Relaxed structures from a DFT study of Li on Hf's site in HfZrO4 (Cmmm)

They can include metastable forms and reference structures, such as a clean host or a free molecule. Learned potentials proposed many of the starting structures, and made any amorphous part.

A periodic cell (Hf11LiO48Zr12, charge -1), relaxed in HSE06 with forces of up to 0.36 eV/Å left:
72
Lattice="6.855 -6.8707 0 -6.855 -6.8707 0 0 0 -9.7154" pbc="T T T"
O -1.325 -10.334 -9.686
O -2.241 -6.867 -9.706
O 4.675 -6.849 -9.702
Hf -3.404 -3.429 -9.713
O -5.352 -6.332 -8.954
O 0.464 -12.508 -8.191
Zr 0.071 -10.25 -8.131
O 3.421 -8.969 -8.095
O -3.485 -8.939 -8.117
O -0.007 -8.219 -8.113
Zr 3.435 -6.861 -8.145
O -0.04 -5.584 -8.106
O -3.357 -4.725 -8.072
O 3.401 -4.746 -8.11
Zr 0.001 -3.411 -8.103
Zr -3.484 -6.817 -8.045
O -0.1 -1.466 -7.943
O -1.313 -10.399 -6.563
O 1.352 -10.279 -6.481
Hf 0.015 -6.866 -6.476
O 2.084 -6.873 -6.465
O -2.133 -6.845 -6.495
O 4.77 -6.8 -6.51
O 1.355 -3.502 -6.465
Hf -3.402 -3.414 -6.47
Hf 3.424 -3.433 -6.496
Hf -0.013 -0.132 -6.491
O -4.767 -6.915 -6.399
O -1.338 -3.51 -6.442
O 0.016 -12.428 -4.884
Zr -0.006 -10.379 -4.878
O -3.405 -8.971 -4.878
O 3.47 -8.956 -4.856
O -0.028 -8.224 -4.89
Zr -3.457 -6.86 -4.892
Zr 3.453 -6.848 -4.875
O 0.01 -5.58 -4.855
O -3.457 -4.759 -4.852
O 3.448 -4.747 -4.862
Zr 0 -3.468 -4.852
O 0.011 -1.373 -4.873
Hf -3.429 -10.294 -3.252
O -1.349 -10.272 -3.268
O 1.337 -10.257 -3.27
O -2.05 -6.873 -3.285
O 2.123 -6.88 -3.256
O 4.77 -6.869 -3.258
O -1.35 -3.486 -3.254
O 1.352 -3.486 -3.254
Hf 3.423 -10.279 -3.244
Hf -6.835 -6.875 -3.159
O -4.707 -6.877 -3.22
Hf 0.1 -6.932 -3.242
O -0.013 -12.354 -1.754
Zr -3.247 -6.849 -1.781
O 0.016 -1.401 -1.728
Zr -0.009 -10.401 -1.633
O 3.459 -8.978 -1.623
O -3.469 -8.926 -1.602
O -0.07 -8.204 -1.617
Zr 3.521 -6.858 -1.593
O -0.053 -5.576 -1.645
O -3.466 -4.787 -1.616
O 3.454 -4.737 -1.634
Zr 0.005 -3.371 -1.624
Li 6.637 -6.998 -0.086
Hf -3.424 -10.301 -0.004
O 1.358 -10.26 -0.03
O 2.048 -6.865 -0.03
Hf -0.01 -6.847 -0.031
O -1.337 -3.467 -0.018
O 1.343 -3.466 -0.008

A periodic cell (Hf11LiO48Zr12, charge -3), relaxed in HSE06 with forces of up to 0.34 eV/Å left:
72
Lattice="6.855 -6.8707 0 -6.855 -6.8707 0 0 0 -9.7154" pbc="T T T"
Zr 0.001 -10.372 -8.093
O -3.439 -8.988 -8.092
O 3.441 -8.988 -8.093
O 0.002 -8.199 -8.094
Zr -3.503 -6.873 -8.143
Zr 3.502 -6.872 -8.133
O 0.001 -5.549 -8.095
O -3.438 -4.757 -8.093
O 3.44 -4.757 -8.094
Zr 0.001 -3.371 -8.095
O 0.001 -12.331 -7.961
O 0.002 -1.421 -7.943
O -1.35 -10.259 -6.461
O 1.352 -10.259 -6.461
O -4.743 -6.87 -6.463
O -2.094 -6.873 -6.479
Hf 0 -6.871 -6.491
O 2.093 -6.873 -6.476
O 4.747 -6.871 -6.461
O -1.35 -3.491 -6.46
O 1.351 -3.492 -6.46
Hf -3.426 -3.438 -6.476
Hf 3.427 -3.438 -6.476
Hf 0.001 0 -6.542
O 0.002 -12.392 -4.858
Zr 0.001 -10.332 -4.858
O -3.448 -8.981 -4.858
O 3.45 -8.98 -4.858
O 0 -8.2 -4.858
Zr -3.398 -6.873 -4.858
Zr 3.399 -6.872 -4.857
O -0.001 -5.547 -4.858
O -3.448 -4.765 -4.858
O 3.45 -4.765 -4.859
Zr 0.001 -3.41 -4.858
O 0.002 -1.351 -4.858
O -1.349 -10.26 -3.255
O 1.351 -10.26 -3.255
O -4.743 -6.87 -3.253
O 4.747 -6.87 -3.256
O -1.35 -3.491 -3.256
O 1.351 -3.491 -3.256
O -2.094 -6.873 -3.237
Hf 0.001 -6.872 -3.225
O 2.093 -6.873 -3.24
Hf -3.425 -3.438 -3.24
Hf 3.427 -3.439 -3.241
Hf 0.001 -0.001 -3.175
O 0 -12.332 -1.753
O -0.001 -1.421 -1.773
Zr 0.001 -10.373 -1.622
O -3.439 -8.988 -1.624
O 3.441 -8.988 -1.623
O 0.001 -8.199 -1.622
Zr -3.5 -6.873 -1.574
Zr 3.504 -6.872 -1.58
O 0.001 -5.549 -1.621
O -3.437 -4.757 -1.623
O 3.44 -4.757 -1.622
Zr 0.001 -3.373 -1.621
Li -0.001 -13.678 -0.005
O -1.342 -10.292 0
O 1.344 -10.292 0
O -4.709 -6.869 -0.001
O -2.084 -6.875 0
Hf 0.002 -6.873 0
O 2.091 -6.875 -0.001
O 4.705 -6.869 0
O -1.343 -3.452 0
O 1.344 -3.453 0
Hf -3.426 -3.438 0
Hf 3.427 -3.436 0.001

A periodic cell (Hf11LiO48Zr12, charge -2, net moment 1 μB), relaxed in HSE06 with forces of up to 0.14 eV/Å left:
72
Lattice="6.855 -6.8707 0 -6.855 -6.8707 0 0 0 -9.7154" pbc="T T T"
O -1.337 -10.298 -9.691
O 1.338 -10.297 -9.691
O -4.709 -6.862 -9.708
O 4.709 -6.861 -9.708
Zr 0.001 -10.15 -8.103
O -3.433 -8.989 -8.089
O 3.434 -8.989 -8.089
O 0.001 -8.146 -8.099
Zr -3.482 -6.878 -8.145
Zr 3.483 -6.878 -8.142
O 0.001 -5.536 -8.092
O -3.429 -4.764 -8.099
O 3.431 -4.764 -8.099
Zr 0.001 -3.374 -8.1
O 0.001 -12.356 -8.007
O 0.001 -1.42 -7.939
O -1.337 -10.3 -6.499
O 1.339 -10.301 -6.5
O -2.091 -6.866 -6.473
O 2.092 -6.866 -6.473
O -4.773 -6.835 -6.485
Hf 0.001 -6.822 -6.464
O 4.775 -6.836 -6.485
Hf -3.416 -3.454 -6.481
O -1.344 -3.496 -6.456
O 1.345 -3.496 -6.455
Hf 3.417 -3.454 -6.481
Hf 0.001 -0.131 -6.433
O 0.001 -12.414 -4.853
Zr 0.001 -10.359 -4.865
O -3.446 -8.978 -4.875
O 3.448 -8.978 -4.875
O 0.001 -8.216 -4.882
Zr -3.396 -6.868 -4.856
Zr 3.398 -6.868 -4.856
O -3.456 -4.763 -4.853
O 3.457 -4.763 -4.853
O 0 -5.555 -4.836
Zr 0.001 -3.461 -4.843
O 0.001 -1.377 -4.828
O -1.337 -10.261 -3.257
O 1.339 -10.26 -3.256
O -4.749 -6.88 -3.255
O 4.752 -6.88 -3.255
Hf -3.424 -10.299 -3.24
Hf 3.426 -10.298 -3.24
O -2.095 -6.885 -3.247
Hf 0.001 -6.925 -3.225
O 2.096 -6.885 -3.248
O -1.349 -3.476 -3.25
O 1.351 -3.476 -3.25
Hf 0.001 -13.733 -3.142
O 0.001 -12.337 -1.731
O 0.001 -5.545 -1.654
O 0.001 -1.407 -1.736
Zr 0.001 -10.379 -1.614
O -3.432 -8.984 -1.618
O 3.434 -8.984 -1.617
O 0 -8.201 -1.601
Zr -3.505 -6.868 -1.58
Zr 3.507 -6.867 -1.581
O -3.446 -4.754 -1.629
O 3.448 -4.754 -1.629
Zr 0.001 -3.365 -1.618
Li 0.003 -0.057 -0.1
O -2.082 -6.866 -0.005
O 2.085 -6.866 -0.006
Hf 0.001 -6.795 -0.036
O -1.343 -3.459 -0.002
O 1.344 -3.459 -0.002
Hf -3.418 -3.444 -0.002
Hf 3.419 -3.444 -0.002

A periodic cell (Hf11LiO48Zr12, charge +1), relaxed in HSE06 with forces of up to 0.28 eV/Å left:
72
Lattice="6.855 -6.8707 0 -6.855 -6.8707 0 0 0 -9.7154" pbc="T T T"
O -1.36 -10.367 -9.684
O -2.214 -6.821 -9.683
O -4.964 -5.695 -8.729
O -3.814 -4.903 -8.177
O 0.703 -12.341 -8.112
Zr -0.012 -10.133 -8.128
O -3.454 -9.029 -8.117
O 3.444 -9.038 -8.106
O -0.102 -8.146 -8.109
Zr 3.484 -6.893 -8.147
O -0.019 -5.546 -8.101
O 3.383 -4.803 -8.111
Zr -0.024 -3.38 -8.114
O 0.006 -1.374 -8.037
Zr -3.224 -7.074 -7.943
O -1.347 -10.413 -6.552
O 1.313 -10.191 -6.488
O -4.696 -6.998 -6.479
O 2.14 -6.907 -6.474
Hf 0.105 -6.823 -6.458
O 4.821 -6.816 -6.521
O -1.411 -3.532 -6.506
O 1.315 -3.494 -6.479
Hf 3.387 -3.529 -6.468
Hf 3.37 -10.21 -6.407
O -2.059 -6.845 -6.417
Hf 0.044 -0.148 -6.449
O 0.084 -12.437 -4.894
Zr -0.038 -10.37 -4.873
O -3.423 -8.989 -4.902
O 3.46 -8.977 -4.861
O -0.008 -8.217 -4.902
Zr -3.513 -6.879 -4.851
Zr 3.496 -6.843 -4.866
O -3.516 -4.775 -4.893
Zr -0.044 -3.483 -4.861
O 0.025 -1.374 -4.882
O 0.042 -5.565 -4.848
O 3.427 -4.769 -4.838
Hf -3.461 -10.255 -3.253
O -1.375 -10.269 -3.269
O 1.314 -10.24 -3.27
Hf 0.112 -6.958 -3.254
O -2.044 -6.868 -3.322
O 2.143 -6.903 -3.272
O 4.793 -6.865 -3.26
Hf -3.474 -3.484 -3.257
O -1.386 -3.503 -3.271
O 1.316 -3.46 -3.268
O -4.688 -6.908 -3.184
Hf -6.821 -6.863 -3.123
Zr -3.184 -6.869 -1.772
O 0.048 -12.34 -1.744
O 3.437 -8.977 -1.682
O -0.044 -5.566 -1.668
O 3.422 -4.753 -1.664
O -0.008 -1.412 -1.712
Zr -0.037 -10.387 -1.629
O -3.46 -8.934 -1.573
O -0.104 -8.18 -1.609
Zr 3.51 -6.839 -1.62
O -3.495 -4.794 -1.608
Zr -0.027 -3.395 -1.645
Hf 3.398 -10.189 -0.109
Li -0.373 -0.472 -0.068
O 1.317 -10.16 -0.025
O 2.071 -6.892 -0.027
O 4.684 -6.885 -0.01
Hf 0.038 -6.793 -0.043
O -1.397 -3.485 0.001
O 1.313 -3.484 -0.019
Hf 3.397 -3.518 -0.027

A periodic cell (Hf11LiO48Zr12, net moment 1 μB), relaxed in DD-RSH-CAM with forces of up to 0.22 eV/Å left:
72
Lattice="6.855 -6.8707 0 -6.855 -6.8707 0 0 0 -9.7154" pbc="T T T"
O -1.332 -10.315 -9.692
O -2.225 -6.862 -9.706
O 4.663 -6.878 -9.713
O -5.44 -6.073 -8.928
O 0.475 -12.492 -8.18
Zr 0.016 -10.12 -8.135
O 3.42 -8.984 -8.096
O -3.472 -8.944 -8.124
O -0.034 -8.153 -8.112
Zr 3.455 -6.872 -8.142
O -0.042 -5.556 -8.1
O -3.392 -4.769 -8.097
O 3.415 -4.753 -8.109
Zr -0.004 -3.388 -8.102
Zr -3.325 -6.858 -7.968
O -0.035 -1.413 -7.977
O -1.32 -10.367 -6.55
O 1.328 -10.307 -6.519
O -4.746 -6.914 -6.451
O -2.098 -6.864 -6.452
O 2.112 -6.867 -6.473
Hf 0.07 -6.827 -6.46
O 4.788 -6.825 -6.508
O -1.34 -3.486 -6.454
O 1.339 -3.493 -6.469
Hf -3.419 -3.431 -6.48
Hf 3.412 -3.45 -6.49
Hf -0.005 -0.189 -6.416
O 0.031 -12.449 -4.886
Zr -0.005 -10.381 -4.882
O -3.43 -8.977 -4.88
O 3.454 -8.976 -4.87
O 0.011 -8.219 -4.907
Zr -3.511 -6.872 -4.861
Zr 3.47 -6.865 -4.868
O -3.468 -4.772 -4.863
O 3.453 -4.757 -4.868
O 0.023 -5.576 -4.848
Zr -0.006 -3.492 -4.845
O 0.031 -1.383 -4.838
Hf -3.428 -10.301 -3.255
O -1.341 -10.263 -3.277
O 1.328 -10.259 -3.271
Hf 0.103 -6.959 -3.253
O -2.044 -6.883 -3.322
O 2.132 -6.888 -3.262
O 4.77 -6.875 -3.256
O -1.35 -3.49 -3.258
O 1.344 -3.486 -3.254
Hf 3.414 -10.295 -3.25
O -4.701 -6.88 -3.197
Hf -6.84 -6.861 -3.127
O -0.007 -12.335 -1.759
Zr -3.196 -6.865 -1.791
O -0.051 -5.571 -1.665
O 0.011 -1.406 -1.723
Zr -0.008 -10.386 -1.634
O 3.439 -8.991 -1.631
O -3.452 -8.935 -1.604
O -0.068 -8.179 -1.607
Zr 3.501 -6.866 -1.604
O -3.463 -4.798 -1.611
O 3.448 -4.745 -1.637
Zr 0.001 -3.383 -1.635
Li -0.381 -0.407 -0.115
O 1.333 -10.244 -0.007
O 2.057 -6.854 -0.023
Hf 0.021 -6.791 -0.044
O -1.337 -3.451 -0.015
O 1.333 -3.465 -0.01
Hf -3.416 -3.425 -0.009
Hf 3.42 -3.45 -0.011

A periodic cell (Hf11LiO48Zr12, charge -1), relaxed in DD-RSH-CAM with forces of up to 0.18 eV/Å left:
72
Lattice="6.855 -6.8707 0 -6.855 -6.8707 0 0 0 -9.7154" pbc="T T T"
O -1.318 -10.331 -9.688
O -2.257 -6.867 -9.706
O 4.662 -6.856 -9.707
O -5.368 -6.33 -8.914
O 0.465 -12.513 -8.163
Zr 0.073 -10.244 -8.131
O 3.422 -8.973 -8.097
O -3.483 -8.944 -8.119
O -0.003 -8.218 -8.113
Zr 3.433 -6.865 -8.149
O -0.037 -5.591 -8.107
O -3.364 -4.726 -8.074
O 3.409 -4.745 -8.11
Zr 0.005 -3.416 -8.099
Zr -3.486 -6.817 -8.036
O -0.098 -1.477 -7.915
O -1.307 -10.388 -6.557
Hf -3.431 -10.301 -6.498
O 1.348 -10.277 -6.479
Hf 0.018 -6.865 -6.475
O 2.089 -6.872 -6.465
O -2.135 -6.845 -6.5
O 4.76 -6.809 -6.513
O 1.353 -3.504 -6.463
Hf -3.4 -3.417 -6.472
Hf -0.013 -0.126 -6.483
O -4.769 -6.919 -6.394
O -1.335 -3.513 -6.443
O 0.005 -12.425 -4.879
Zr -0.006 -10.378 -4.876
O -3.405 -8.974 -4.876
O 3.466 -8.961 -4.858
O -0.026 -8.218 -4.891
Zr -3.456 -6.863 -4.899
Zr 3.455 -6.851 -4.875
O 0.006 -5.578 -4.86
O -3.453 -4.758 -4.854
O 3.45 -4.748 -4.867
Zr 0 -3.466 -4.856
O 0.006 -1.371 -4.872
Hf -3.426 -10.299 -3.253
O -1.344 -10.272 -3.268
O 1.336 -10.26 -3.27
O -2.054 -6.871 -3.287
O 2.124 -6.878 -3.261
O 4.761 -6.869 -3.255
O -1.342 -3.482 -3.256
O 1.349 -3.485 -3.257
Hf 3.424 -10.284 -3.246
Hf -6.839 -6.875 -3.167
O -4.704 -6.877 -3.228
Hf 0.099 -6.926 -3.248
O -0.01 -12.342 -1.778
Zr -3.247 -6.851 -1.782
O 0.014 -1.402 -1.741
Zr -0.007 -10.393 -1.636
O 3.456 -8.983 -1.624
O -3.457 -8.934 -1.608
O -0.061 -8.192 -1.622
Zr 3.51 -6.861 -1.594
O -0.044 -5.58 -1.645
O -3.456 -4.782 -1.618
O 3.45 -4.738 -1.633
Zr 0.006 -3.367 -1.627
Li 6.635 -6.997 -0.082
Hf -3.422 -10.301 -0.004
O 1.355 -10.266 -0.028
O 2.045 -6.867 -0.029
Hf -0.004 -6.845 -0.033
O -1.329 -3.464 -0.016
O 1.34 -3.457 -0.009
Hf -3.402 -3.429 0

A periodic cell (Hf11LiO48Zr12, charge -3), relaxed in DD-RSH-CAM:
72
Lattice="6.855 -6.8707 0 -6.855 -6.8707 0 0 0 -9.7154" pbc="T T T"
Zr 0.001 -10.371 -8.096
O -3.439 -8.99 -8.093
O 3.44 -8.99 -8.092
O 0.001 -8.194 -8.093
Zr -3.489 -6.872 -8.132
Zr 3.489 -6.872 -8.133
O 0.001 -5.554 -8.094
O -3.438 -4.754 -8.094
O 3.439 -4.754 -8.093
Zr 0.001 -3.373 -8.096
O 0.001 -12.327 -7.95
O 0.002 -1.426 -7.931
O -1.345 -10.265 -6.462
O 1.346 -10.264 -6.461
O -4.74 -6.871 -6.466
O -2.094 -6.873 -6.468
Hf 0 -6.872 -6.489
O 2.096 -6.873 -6.469
O 4.741 -6.871 -6.467
O -1.345 -3.486 -6.46
O 1.347 -3.486 -6.46
Hf -3.426 -3.438 -6.476
Hf 3.427 -3.438 -6.476
Hf 0.001 0 -6.537
O 0 -12.39 -4.858
Zr 0.001 -10.331 -4.858
O -3.447 -8.983 -4.858
O 3.448 -8.983 -4.858
O 0.001 -8.199 -4.858
Zr -3.401 -6.873 -4.858
Zr 3.403 -6.872 -4.858
O 0.001 -5.548 -4.858
O -3.447 -4.762 -4.858
O 3.449 -4.762 -4.858
Zr 0.001 -3.412 -4.858
O 0.001 -1.353 -4.858
O -1.345 -10.265 -3.254
O 1.346 -10.265 -3.254
O -1.346 -3.486 -3.256
O 1.347 -3.486 -3.256
O -4.74 -6.87 -3.25
O -2.094 -6.873 -3.248
Hf 0.001 -6.872 -3.227
O 2.096 -6.873 -3.248
O 4.74 -6.87 -3.249
Hf -3.426 -3.438 -3.24
Hf 3.427 -3.438 -3.24
Hf 0.001 -0.001 -3.179
O 0 -12.328 -1.764
O 0 -1.426 -1.785
Zr 0.001 -10.372 -1.62
O -3.439 -8.99 -1.623
O 3.441 -8.99 -1.624
O 0.001 -8.195 -1.623
Zr -3.487 -6.872 -1.585
Zr 3.49 -6.872 -1.582
O 0 -5.554 -1.622
O -3.437 -4.754 -1.622
O 3.439 -4.754 -1.623
Zr 0.001 -3.374 -1.62
Li 0.002 -13.678 -0.005
O -1.34 -10.296 0
O 1.342 -10.297 0
O -4.676 -6.868 -0.001
O -2.089 -6.874 0
Hf 0 -6.874 0
O 2.088 -6.874 -0.001
O 4.68 -6.868 0
Hf -3.426 -3.436 0
O -1.34 -3.448 0
O 1.341 -3.448 -0.001
Hf 3.428 -3.437 0

A periodic cell (Hf11LiO48Zr12, charge -2, net moment 1 μB), relaxed in DD-RSH-CAM:
72
Lattice="6.855 -6.8707 0 -6.855 -6.8707 0 0 0 -9.7154" pbc="T T T"
O -1.331 -10.292 -9.693
O 1.332 -10.291 -9.693
O -4.68 -6.865 -9.71
O 4.683 -6.864 -9.71
Zr 0.001 -10.144 -8.104
O -3.43 -8.992 -8.089
O 3.432 -8.992 -8.089
O 0.001 -8.149 -8.097
Zr -3.476 -6.878 -8.137
Zr 3.478 -6.878 -8.138
O 0.001 -5.538 -8.091
O -3.43 -4.76 -8.098
O 3.432 -4.76 -8.097
Zr 0.001 -3.378 -8.095
O 0.001 -12.356 -8.016
O 0.001 -1.429 -7.926
O -1.33 -10.294 -6.499
O 1.331 -10.295 -6.499
O -2.093 -6.863 -6.464
O 2.095 -6.863 -6.465
O -4.768 -6.845 -6.484
Hf 0.001 -6.822 -6.466
O 4.77 -6.845 -6.484
Hf -3.42 -3.451 -6.478
O -1.342 -3.492 -6.452
O 1.344 -3.492 -6.452
Hf 3.422 -3.451 -6.478
Hf 0.001 -0.131 -6.431
O 0 -12.415 -4.856
Zr 0.001 -10.36 -4.861
O -3.444 -8.981 -4.873
O 3.446 -8.981 -4.873
O 0.001 -8.21 -4.884
Zr -3.401 -6.871 -4.853
Zr 3.402 -6.871 -4.853
O -3.453 -4.762 -4.854
O 3.454 -4.762 -4.854
O 0.001 -5.557 -4.838
Zr 0.001 -3.463 -4.843
O 0.001 -1.374 -4.835
O -1.335 -10.267 -3.257
O 1.337 -10.267 -3.257
O -2.095 -6.883 -3.255
O 2.097 -6.883 -3.254
O -1.345 -3.476 -3.253
O 1.347 -3.476 -3.253
Hf -3.423 -10.298 -3.241
Hf 3.425 -10.298 -3.241
O -4.746 -6.878 -3.249
Hf 0.001 -6.928 -3.225
O 4.747 -6.878 -3.248
Hf 0.001 -13.728 -3.147
O 0.001 -1.409 -1.751
O 0.001 -12.332 -1.742
O 0.001 -5.549 -1.651
Zr 0.001 -10.376 -1.618
O -3.433 -8.989 -1.618
O 3.435 -8.989 -1.618
O 0 -8.192 -1.6
Zr -3.492 -6.871 -1.585
Zr 3.494 -6.87 -1.583
O -3.444 -4.752 -1.627
O 3.446 -4.752 -1.628
Zr 0.001 -3.363 -1.623
Li 0.004 -0.069 -0.106
O -2.083 -6.863 -0.002
O 2.083 -6.863 -0.002
Hf 0.001 -6.796 -0.033
O -1.336 -3.455 -0.001
O 1.338 -3.455 -0.001
Hf -3.419 -3.442 -0.001
Hf 3.421 -3.443 -0.001

A periodic cell (Hf11LiO48Zr12, charge +1), relaxed in DD-RSH-CAM with forces of up to 0.31 eV/Å left:
72
Lattice="6.855 -6.8707 0 -6.855 -6.8707 0 0 0 -9.7154" pbc="T T T"
O -1.348 -10.352 -9.683
O -2.238 -6.83 -9.679
O -4.946 -5.683 -8.678
O -3.843 -4.906 -8.173
O 0.709 -12.323 -8.074
Zr 0.006 -10.131 -8.13
O -3.449 -9.035 -8.113
O 3.435 -9.044 -8.106
O -0.079 -8.146 -8.112
Zr 3.472 -6.891 -8.144
O -0.025 -5.551 -8.102
O 3.394 -4.801 -8.115
Zr -0.018 -3.39 -8.112
O 0.004 -1.387 -8.02
Zr -3.239 -7.088 -7.938
O -1.335 -10.4 -6.555
O 1.314 -10.178 -6.479
O -4.693 -7.004 -6.467
O 2.14 -6.899 -6.471
Hf 0.102 -6.827 -6.457
O 4.81 -6.828 -6.524
O -1.404 -3.526 -6.507
O 1.318 -3.502 -6.478
Hf 3.395 -3.533 -6.471
Hf 3.373 -10.207 -6.404
O -2.064 -6.859 -6.429
Hf 0.043 -0.146 -6.45
O 0.068 -12.436 -4.897
Zr -0.031 -10.365 -4.872
O -3.424 -8.996 -4.902
O 3.463 -8.978 -4.863
O -0.008 -8.205 -4.898
Zr -3.503 -6.881 -4.854
Zr 3.497 -6.845 -4.865
O 0.034 -5.564 -4.853
O -3.506 -4.774 -4.894
Zr -0.04 -3.48 -4.864
O 0.023 -1.372 -4.886
O 3.439 -4.768 -4.841
Hf -3.452 -10.256 -3.254
O -1.368 -10.258 -3.274
O 1.318 -10.241 -3.276
O -2.051 -6.869 -3.312
Hf 0.108 -6.947 -3.255
O 2.142 -6.892 -3.276
O 4.781 -6.868 -3.257
Hf -3.469 -3.482 -3.262
O -1.375 -3.498 -3.273
O 1.317 -3.463 -3.271
O -4.683 -6.904 -3.192
Hf -6.829 -6.866 -3.133
O 0.036 -12.318 -1.791
Zr -3.192 -6.868 -1.773
O 3.43 -8.981 -1.683
O -0.047 -5.564 -1.662
O 3.43 -4.751 -1.66
O -0.014 -1.414 -1.722
Zr -0.033 -10.375 -1.636
O -3.454 -8.939 -1.579
O -0.092 -8.167 -1.612
Zr 3.496 -6.839 -1.624
O -3.481 -4.787 -1.613
Zr -0.02 -3.394 -1.648
Hf 3.402 -10.185 -0.111
Li -0.424 -0.55 -0.054
O 1.32 -10.174 -0.031
O 2.067 -6.881 -0.027
O 4.657 -6.909 -0.012
Hf 0.038 -6.796 -0.043
O -1.388 -3.469 0
O 1.316 -3.476 -0.02
Hf 3.406 -3.516 -0.028

A periodic cell (Hf11LiO48Zr12, charge +1, net moment 2 μB), relaxed in HSE06 with forces of up to 0.19 eV/Å left:
72
Lattice="6.855 -6.8707 0 -6.855 -6.8707 0 0 0 -9.7154" pbc="T T T"
O -2.196 -6.853 -9.704
O 4.681 -6.857 -9.711
O -5.411 -6.105 -9.002
O 0.5 -12.504 -8.241
Zr 0.009 -10.144 -8.135
O 3.412 -8.978 -8.096
O -3.47 -8.938 -8.127
O -0.033 -8.166 -8.13
Zr 3.457 -6.864 -8.14
O -0.043 -5.554 -8.073
O -3.399 -4.767 -8.093
O 3.413 -4.749 -8.1
Zr -0.005 -3.398 -8.096
Zr -3.321 -6.858 -7.975
O -0.044 -1.407 -8.016
O -1.321 -10.375 -6.547
O 1.321 -10.322 -6.519
Hf 3.429 -10.291 -6.478
O -4.752 -6.909 -6.461
Hf 0.069 -6.882 -6.464
O 2.113 -6.876 -6.46
O 4.801 -6.816 -6.509
O -1.348 -3.477 -6.456
O 1.338 -3.479 -6.467
Hf 3.411 -3.436 -6.486
Hf 0.001 -0.174 -6.46
O -2.092 -6.87 -6.442
O 0.041 -12.47 -4.888
Zr -0.008 -10.413 -4.878
O -3.429 -8.965 -4.865
O 3.453 -8.966 -4.857
O 0.011 -8.24 -4.883
Zr -3.506 -6.861 -4.867
Zr 3.473 -6.854 -4.867
O 0.019 -5.587 -4.864
O -3.472 -4.769 -4.861
O 3.452 -4.754 -4.865
Zr -0.014 -3.524 -4.859
O 0.032 -1.389 -4.862
O -2.044 -6.879 -3.318
Hf 0.11 -6.909 -3.273
O 2.133 -6.88 -3.262
O -1.354 -3.483 -3.262
O 1.34 -3.485 -3.264
O -1.339 -10.303 -3.243
O 1.32 -10.282 -3.24
Hf 3.421 -10.298 -3.244
O -4.73 -6.85 -3.179
O 4.811 -6.839 -3.23
Hf 3.411 -3.433 -3.248
Hf 0.021 -0.123 -3.21
Zr -3.195 -6.862 -1.774
O -0.021 -12.351 -1.716
O -0.053 -5.557 -1.67
O 0.027 -1.412 -1.711
Zr -0.01 -10.18 -1.632
O 3.439 -8.984 -1.631
O -3.463 -8.927 -1.602
O -0.075 -8.15 -1.607
Zr 3.493 -6.864 -1.587
O -3.471 -4.803 -1.605
O 3.436 -4.748 -1.635
Zr 0.001 -3.401 -1.633
O -1.332 -10.319 -0.002
O 1.328 -10.241 -0.032
O 2.049 -6.848 -0.018
Hf 0.013 -6.736 -0.016
O -1.341 -3.451 -0.012
O 1.329 -3.49 -0.005
Hf 3.409 -3.451 -0.009
Hf -3.415 -3.428 -0.005
Li -0.399 -0.575 -0.004

A periodic cell (Hf11LiO48Zr12, charge +1, net moment 2 μB), relaxed in DD-RSH-CAM with forces of up to 0.20 eV/Å left:
72
Lattice="6.855 -6.8707 0 -6.855 -6.8707 0 0 0 -9.7154" pbc="T T T"
O -2.209 -6.851 -9.709
O -5.439 -6.084 -8.966
O 0.481 -12.493 -8.212
Zr 0.015 -10.132 -8.133
O 3.413 -8.984 -8.1
O -3.465 -8.939 -8.125
O -0.029 -8.159 -8.128
Zr 3.454 -6.867 -8.142
O -0.039 -5.557 -8.077
O -3.403 -4.769 -8.095
O 3.422 -4.747 -8.106
Zr -0.003 -3.392 -8.101
Zr -3.312 -6.857 -7.971
O -0.037 -1.415 -8
O -1.313 -10.365 -6.547
O 1.321 -10.308 -6.515
Hf 3.433 -10.293 -6.48
O -4.74 -6.909 -6.458
Hf 0.075 -6.875 -6.465
O 2.118 -6.874 -6.461
O 4.797 -6.826 -6.513
O -1.342 -3.478 -6.458
O 1.338 -3.482 -6.47
Hf 3.413 -3.44 -6.489
Hf 0.003 -0.171 -6.469
O -2.094 -6.869 -6.445
O 0.037 -12.468 -4.885
Zr -0.004 -10.406 -4.88
O -3.428 -8.969 -4.867
O 3.455 -8.97 -4.859
O 0.015 -8.228 -4.882
Zr -3.503 -6.865 -4.864
Zr 3.475 -6.858 -4.871
O 0.022 -5.583 -4.867
O -3.471 -4.77 -4.864
O 3.458 -4.754 -4.868
Zr -0.01 -3.521 -4.863
O 0.031 -1.384 -4.866
O -2.045 -6.876 -3.316
Hf 0.109 -6.898 -3.279
O 2.135 -6.877 -3.27
O -1.347 -3.482 -3.265
O 1.338 -3.482 -3.265
Hf 3.415 -3.437 -3.252
O -1.33 -10.301 -3.243
O 1.317 -10.284 -3.24
Hf 3.423 -10.301 -3.248
O -4.725 -6.855 -3.184
O 4.801 -6.845 -3.231
Hf 0.017 -0.124 -3.227
Zr -3.193 -6.864 -1.781
O -0.033 -12.36 -1.699
O -0.047 -5.558 -1.667
O 0.016 -1.41 -1.725
Zr -0.008 -10.165 -1.633
O 3.434 -8.991 -1.634
O -3.45 -8.93 -1.61
O -0.066 -8.143 -1.613
Zr 3.478 -6.867 -1.594
O -3.467 -4.804 -1.609
O 3.44 -4.747 -1.635
Zr 0.002 -3.397 -1.635
Li -0.415 -0.503 -0.086
O -1.323 -10.3 -0.002
O 1.324 -10.241 -0.032
O 4.657 -6.87 -0.004
O 2.048 -6.846 -0.019
Hf 0.016 -6.733 -0.015
O -1.336 -3.456 -0.016
O 1.329 -3.479 -0.009
Hf -3.411 -3.43 -0.008
Hf 3.413 -3.447 -0.011
